Calculated properties

PON (space group I212121), start: r²SCAN
functional: G0W0 from r²SCAN
smallest direct quasiparticle gap from G0W0 on top of r2SCAN: 8.54 eV
G₀W₀/r²SCAN gap difference Eg(direct) − Eg(fundamental): 0.42 eV

trigonal Mg2CaN2 (space group P-3m1), start: r²SCAN
functional: G0W0 from r²SCAN
smallest direct quasiparticle gap from G0W0 on top of r2SCAN: 3.77 eV
G₀W₀/r²SCAN gap difference Eg(direct) − Eg(fundamental): 0.00 eV
experiment: band gap = 3.2 eV (trigonal P-3m1, powder, 300 K, diffuse reflectance)

tetragonal Ga3Os (space group P42/mnm), start: r²SCAN
functional: G0W0 from r²SCAN
smallest direct quasiparticle gap from G0W0 on top of r2SCAN: 1.32 eV
G₀W₀/r²SCAN gap difference Eg(direct) − Eg(fundamental): 0.26 eV

monoclinic Be2ZnTe3 (space group Cc), start: r²SCAN
functional: G0W0 from r²SCAN
smallest direct quasiparticle gap from G0W0 on top of r2SCAN: 3.47 eV
G₀W₀/r²SCAN gap difference Eg(direct) − Eg(fundamental): 0.35 eV

orthorhombic Au2S3 (space group Fdd2), start: r²SCAN
functional: G0W0 from r²SCAN
smallest direct quasiparticle gap from G0W0 on top of r2SCAN: 2.21 eV
G₀W₀/r²SCAN gap difference Eg(direct) − Eg(fundamental): 0.17 eV

hexagonal TlCsO2 (space group P63/mmc)
functional: G0W0 from r²SCAN
smallest direct quasiparticle gap from G0W0 on top of r2SCAN: 2.27 eV
G₀W₀/r²SCAN gap difference Eg(direct) − Eg(fundamental): 0.11 eV

NaCl-type SrO, start: r²SCAN
functional: G0W0 from r²SCAN
smallest direct quasiparticle gap from G0W0 on top of r2SCAN: 5.75 eV
G₀W₀/r²SCAN gap difference Eg(direct) − Eg(fundamental): 0.13 eV
experiment: smallest direct gap = 5.79 eV (at X, at an unstated temperature, by optical measurements, on a single crystal)

MgHg2Se3 (space group Imm2), start: r²SCAN
functional: G0W0 from r²SCAN
smallest direct quasiparticle gap from G0W0 on top of r2SCAN: 1.09 eV
G₀W₀/r²SCAN gap difference Eg(direct) − Eg(fundamental): 0.00 eV